Ru₅Au (P4/mmm) by PET-OMat-S (machine-learned potential) => formation energy 0.20 eV per atom
CoCu (P3̄m1) by PET-OMat-S (machine-learned potential) => lowest optical phonon at the zone centre (negative if imaginary) 68.12 cm⁻¹
ZrPtS₄ (P2/m), biaxial ε∥ = +2%, (100) plane by rev-vdW-DF2 => hole mass (harmonic mean over directions) 0.597 m_e, energy relative to the unstrained cell 6.555 meV/atom, mean in-plane stress, positive in tension 2.610 GPa
Ga₅AlN₆ (Pmm2) by HSE06 => calculated smallest direct gap 3.321 eV
LaLi₅ (F4̄3m) by PET-OMAD-S (machine-learned potential) => volume 24.1 Å³ per atom
Fe₆InSi (R3̄m) by PET-OMat-S (machine-learned potential) => volume 12.2 Å³ per atom
HfGeTe₄ (Cmc2₁), P = 1.5 GPa by HSE06 => calculated band gap 0.67 eV [experiment: HfGeTe4 (Cmc21) at ambient pressure: optical gap = 0.6 eV (assuming an indirect gap, at room temperature, from a Tauc plot of absorption)]
LiYO₂ (P4/nmm) by PBEsol => calculated band gap 1.34 eV